| crystal | space group | case | theory | remark | result | experiment |
|---|---|---|---|---|---|---|
| Mo1 S4 Sn1 | Cmmm, No. 65 | - | r²SCAN | - | cell volume per atom 21.2 Å^3/atom | - |
| V7MnO12 | R-3 | - | PBE+U | - | lattice parameter along the a axis 10.56 Å; length of lattice vector c 6.610 Å | - |
| Ta2NbC3 | P-62c | on the lattice of Ta2NbN3 | r²SCAN | - | calculated energy band gap 0.00 eV | - |
| Cs2CuInI6 | Fm-3m | - | GGA-PBE | - | lowest Γ-point phonon frequency excluding acoustic modes (imaginary reported as negative) 10.47 cm^-1 | - |
| In6 S5 Te1 | - | sheet, uniaxially strained by -0.75% along a shortest lattice vector | GGA-PBEsol | - | total energy per atom referenced to zero strain 0.482 meV per atom; σ$_{2D}$ (uniaxial, tensile positive) -0.409 N/m | - |
| Ga1 In1 O3 | R$\bar{3}$, No. 148 | ε$_{biax}$ = -0.8% in the (0001) plane | GGA-PBEsol | - | cell volume per atom 11.1 Å^3/atom | unstrained Ga1 In1 O3 (P63/mmc): volume = 11.42 Å³/atom (diffraction) |
| Ga5Al2P2As5 | R3m | - | r²SCAN | doubtful: it includes the strain energy of another functional's geometry | formation enthalpy -0.52 eV per atom | - |
| N3 Ti1 V1 Zr1 | P3m1, No. 156 | -1.6% strain applied along the [1$\bar{1}$00] axis | GGA-PBEsol | - | cell volume per atom 9.7 Å^3/atom | - |
| GaAlBi2 | P3m1 | -1.5% uniaxial strain along [0001] | GGA-PBEsol | - | calculated energy band gap 0.00 eV | - |
| dilithium oxide | Fm$\bar{3}$m, No. 225 | under an applied pressure of 12 GPa | HSE06@PBE | - | calculated energy band gap 6.91 eV | Li2O (Fm-3m) at ambient pressure: band gap = 8.0 eV |
| C1 Ge3 Nb2 Si2 | Fmm2, No. 42 | - | GGA-PBE | - | mass density 5.518 g/cm³; average nearest-neighbor distance ⟨d$_{NN}$⟩ 2.191 Å; lattice parameter along the a axis 5.251 Å; unit-cell edge length b 8.088 Å; length of lattice vector c 13.38 Å; avg. 1NN shell distance (Nb site) 2.153 Å | - |
| Nb1 O6 Pb2 Sc1 | Amm2, No. 38 | ε$_{biax}$ = +2% in the (100) plane | GGA-PBE | - | cell volume per atom 14.8 Å^3/atom | - |
| Ga1 N3 Sc2 | I4/mmm, No. 139 | - | GGA-PBEsol | - | cell volume per atom 10.7 Å^3/atom | - |
| Mg1 O6 Os1 Sr2 | Fm$\bar{3}$m, No. 225 | under +4.5% shear between [110] and [001] | GGA-PBEsol | - | magnetic moment 0.17 μB/atom | - |
| ordered Ge$_{0.4}$Si$_{0.6}$ | C2/m, No. 12 | - | TPSS | doubtful: it includes the strain energy of another functional's geometry | formation enthalpy 0.01 eV per atom | - |
| Ag3 Au3 Sn2 | R3m, No. 160 | - | GGA-PBEsol | - | formation enthalpy -0.03 eV per atom | - |